{"formula": "Heusler TiCo2Al", "sg": "Fm-3m", "case": "uniaxially strained by +3% along [001]", "experimental value": "unstrained TiCo2Al (Fm-3m): saturation moment per atom = 0.1875 μB (5 K, SQUID magnetometry)", "xc": "DFT (LDA)", "net magnetization [μ_B/atom]": 0.00}
{"formula": "MnFe2Ni", "sg": "P4/mmm", "case": "(001) in-plane biaxial strain of +1.6%, no out-of-plane cell relaxation", "xc": "HSE12s", "net magnetization [μ_B/atom]": 2.65}
{"formula": "CoPd5", "sg": "R32", "case": "at p = 6 GPa", "xc": "BLYP", "net magnetization [μ_B/atom]": 0.61}
{"formula": "CoCr2Se4", "sg": "C2/m", "case": "+3% biaxial strain in the (001) plane", "xc": "hybrid DFT (HSE06)", "net magnetization [μ_B/atom]": 1.00}
{"formula": "Cu3TeF8", "sg": "C222", "xc": "DFT (LDA)", "remark": "doubtful: the smearing may have much effect on the result", "net magnetization [μ_B/atom]": 0.07}
{"formula": "RuCo6Ag3", "sg": "P3m1", "case": "uniaxially strained by +1.2% along [1-100]", "xc": "DFT-PBEsol", "net magnetization [μ_B/atom]": 0.92}
{"formula": "TiMn2S6", "sg": "C2/m", "case": "at p = 2 GPa", "xc": "r2SCAN+rVV10", "net magnetization [μ_B/atom]": 0.67}
{"formula": "Co3Pt5", "sg": "Cmmm", "case": "ferromagnetic (100) planes stacked antiferromagnetically", "xc": "DFT (r2SCAN)", "net magnetization [μ_B/atom]": 0.00}
{"formula": "FeMnPtPd2Ni3", "sg": "Pm", "case": "at 1.5 GPa", "xc": "DFT-PBEsol", "net magnetization [μ_B/atom]": 1.17}
{"formula": "Bi2RuFeO6", "sg": "Cm", "xc": "DFT-PBEsol", "net magnetization [μ_B/atom]": 0.49}
{"formula": "CoNi5O8", "sg": "F-43m", "xc": "DFT-PBEsol", "remark": "doubtful", "net magnetization [μ_B/atom]": 0.07}
{"formula": "FeInO4", "sg": "I4_1md", "case": "in the unit cell of FeAlO4", "xc": "HSE12s", "net magnetization [μ_B/atom]": 0.00}
{"formula": "Mn4FeRu3Ni4Ga4", "sg": "P-43m", "case": "uniaxially strained by +1.5% along [111]", "xc": "hybrid DFT (HSE06)", "net magnetization [μ_B/atom]": 1.23}
{"formula": "Fe5CoPt6", "sg": "Immm", "xc": "GAM", "net magnetization [μ_B/atom]": 1.69}
{"formula": "CrIr7", "sg": "Fm-3m", "case": "+3% biaxial strain in the (111) plane, other dimensions held", "xc": "DFT-PBEsol", "net magnetization [μ_B/atom]": 0.21}
{"formula": "CoNi2Ga", "sg": "P4/mmm", "case": "-3% isotropic strain within the (001) plane", "xc": "AM05", "net magnetization [μ_B/atom]": 0.42}
{"formula": "defect chalcopyrite manganese selenogallate", "case": "FM configuration", "xc": "DFT-PBEsol", "net magnetization [μ_B/atom]": 0.71}
{"formula": "Mn2CuGa", "sg": "P4/mmm", "xc": "MS-B86bl", "net magnetization [μ_B/atom]": 1.51}
{"formula": "CrNi5", "sg": "P4/mmm", "xc": "WC", "net magnetization [μ_B/atom]": 0.35}
{"formula": "K2PuCl6", "sg": "C2/m", "xc": "HSE12", "net magnetization [μ_B/atom]": 0.44}
{"formula": "Mg6MnO8", "sg": "Fm-3m", "case": "uniaxially strained by +0.5% along [001]", "xc": "PBE0-1/3", "net magnetization [μ_B/atom]": 0.20}
{"formula": "NdSH", "sg": "P4/nmm", "xc": "DFT-PBEsol", "net magnetization [μ_B/atom]": 1.01}
{"formula": "Co2Ni2SnSi", "sg": "Pmc21", "xc": "BEEF-vdW", "net magnetization [μ_B/atom]": 0.16}
{"formula": "CuMoF6", "sg": "R-3", "xc": "AM05+U", "net magnetization [μ_B/atom]": 0.12}
{"formula": "VCu5", "sg": "Cmmm", "case": "in the unit cell of VIr5", "xc": "OFR2", "net magnetization [μ_B/atom]": 0.45}
{"formula": "La2NiSnO6", "sg": "P4/mmm", "case": "at p = 6 GPa", "xc": "DFT (LDA)", "net magnetization [μ_B/atom]": 0.06}
{"formula": "UPtSn", "sg": "F-43m", "xc": "DFT-PBEsol", "net magnetization [μ_B/atom]": 0.67}
{"formula": "FeCoAl2", "sg": "P4/mmm", "xc": "DFT (LDA)", "remark": "doubtful", "net magnetization [μ_B/atom]": 0.15}
{"formula": "Hf8NiCo3", "sg": "P4/mmm", "case": "+1.5% biaxial strain in the (001) plane", "xc": "DFT (r2SCAN)", "net magnetization [μ_B/atom]": 0.25}
{"formula": "Mo3InO9", "sg": "P6mm", "case": "under uniaxial strain of +3.6% in the [0001] direction, other dimensions fixed", "xc": "hybrid DFT (HSE06)", "net magnetization [μ_B/atom]": 0.08}
{"formula": "Y2FeC2", "sg": "C2/m", "case": "+1.5% biaxial strain in the (001) plane", "xc": "DFT (r2SCAN)", "net magnetization [μ_B/atom]": 0.20}
{"formula": "dicobalt boride (Co2B)", "sg": "I4/mcm", "experimental value": "saturation moment per atom = 0.507 μB (Al2Cu type, bulk magnetic measurements)", "xc": "SOGGA11", "net magnetization [μ_B/atom]": 0.66}